[HSE06] aluminium antimonide in F4̄3m (remark: without LO-TO splitting): highest zone-center phonon frequency = 319 cm⁻¹ [experiment: highest zone-centre phonon = 319 cm⁻¹ (infrared reststrahlen reflectivity)]
[PBEsol, harmonic, on the crystal relaxed again in that] dicesium tin hexaiodide double perovskite (remark: without LO-TO splitting): highest zone-center phonon frequency = 158 cm⁻¹